First-principles data

| crystal | space group | case | method | result | expt. |
|---|---|---|---|---|---|
| TlBiO₃ | R3̄, rhombohedral | - | DFT-r2SCAN | formation energy -0.90 eV/atom | - |
| Ni₂HfSb (101̄2) surface | P6₃/mmc, hexagonal | spin-paired calculation | DFT-r2SCAN | surface energy 1.64 J/m2 | - |
| SrZnSiS₄ | Ama2, orthorhombic | - | DFT-HSE06 | calculated band gap 4.10 eV | - |
| Si₇C (100) surface | P4̄3m, cubic | - | r2SCAN+rVV10 | surface energy 1.48 J/m2 | - |
| CuZn₃Ni₃₆O₄₀ | P1̄, triclinic | - | DFT-HSE06 | density 6.83 g/cm³; energy above competing phases 18 meV/atom | - |
| La₃₆Mo₅SeO₇₂ | P1̄, triclinic | - | DFT-HSE06 | calculated band gap 3.71 eV | - |
| Nd₃MgIn₂ (101̄0) surface | P3̄m1, trigonal | - | DFT-r2SCAN | surface energy 1.02 J/m2 | - |
| Fe2Co3Si | P-3m1 | - | DFT-r2SCAN | volume 11.2 Å³/atom | - |
| Au₃TaTe₄ | P4̄3m, cubic | - | r2SCAN+rVV10 | net magnetic moment 0.00 μB/atom | - |
| SrBeSbH | P4/nmm, tetragonal | - | the study of doping limits (r2SCAN+rVV10, against HSE06's band edges) | p-type doping limit above the valence-band top -0.31 eV; n-type doping limit below the conduction-band bottom 0.33 eV | - |
| SrAu₃Ge | P4/nmm, tetragonal | - | DFT-r2SCAN | formation energy -0.56 eV/atom | - |
| CdBe15Te8S8 | C2 | - | r2SCANh | calculated band gap with spin-orbit coupling 2.96 eV; density 4.22 g/cm³; energy above competing phases 109 meV/atom | - |
| Ti15TaO32 | P-4m2 | - | r2SCANh | calculated band gap 0.00 eV | - |
| MgBeSi₂N₄ | I4̄, tetragonal | - | DFT-r2SCAN | volume 9.4 Å³/atom | - |
| Zr₇Ta₈ReC₁₆ | P1̄, triclinic | - | DFT-PBEsol | calculated band gap 0.00 eV | - |
| GeSb₃S₆ (110) surface | Cmc2₁, orthorhombic | - | r2SCAN+rVV10 | ionization energy 4.83 eV | - |
| Mg₃TeSe₂ | Cc, monoclinic | - | DFT-HSE06 | calculated band gap 3.25 eV | - |
| AlRu2O6 | P42/mnm | - | DFT-r2SCAN | net magnetic moment 0.00 μB/atom | - |
| CaAl₂SiN₄ | I4̄2m, tetragonal | - | DFT-HSE06 | net magnetic moment 0.00 μB/atom | - |
| beta-diniobium carbide | - | C self-interstitial (Cᵢ) | DFT-r2SCAN | binding energy of one added C atom 1.06 eV; volume that one added C atom takes up 2.9 Å³; change of the cell's net moment with one C atom added 0.00 μB | - |
| Ag₂HgSiSe₄ | I4̄2m, tetragonal | Co at an interstitial site (Coᵢ) | r2SCAN+rVV10, against HSE06's band edges | defect's donor level, below the conduction-band bottom 0.05 eV; defect's deepest level, from the nearer band edge 0.40 eV | - |
| Ti2NbPd | P4/mmm | - | DFT-r2SCAN | calculated band gap 0.00 eV | - |
| Nb18VGa11 | C2 | - | DFT-PBEsol | bulk modulus 181 GPa | - |
| Sc₄AgCd₃ | P4/mmm, tetragonal | - | DFT-r2SCAN | density 6.08 g/cm³; energy above competing phases 2 meV/atom; cohesive energy 3.08 eV/atom; states at Fermi level 0.79 per eV per atom | - |
| Sr₁₇ScCu₁₈P₁₈ | P3̄m1, trigonal | - | DFT-r2SCAN | shear modulus 50 GPa; Young's modulus 123 GPa | - |
| Sc₂N | P3̄m1, trigonal | - | DFT-r2SCAN | formation energy -1.42 eV/atom | - |
| NpPt2In7 | I4/mmm | - | DFT-r2SCAN | volume 23.1 Å³/atom | - |
| geikielite (magnesium titanate) | - | - | DFT-r2SCAN | bulk modulus 179 GPa | bulk modulus = 161 GPa (single crystal, high-pressure single-crystal X-ray diffraction) |
| Sc4AsS3 | I4/mmm | - | DFT-r2SCAN | net magnetic moment 0.00 μB/atom | - |
| GdAg₃Se₃ | R3̄, rhombohedral | - | DFT-r2SCAN | largest atomic moment 6.98 μB; magnetisation 0.00 T; lead of parallel spins over the best other order -3 meV per magnetic atom | - |
| Ho₂GaSe | Cmcm, orthorhombic | - | DFT-r2SCAN | bulk modulus 82 GPa | - |
| scandium pyrogermanate (Sc₂Ge₂O₇) | Fd3̄m, cubic | (100) slab | r2SCAN+rVV10 | semilocal ionisation energy 6.78 eV; semilocal electron affinity 2.51 eV | - |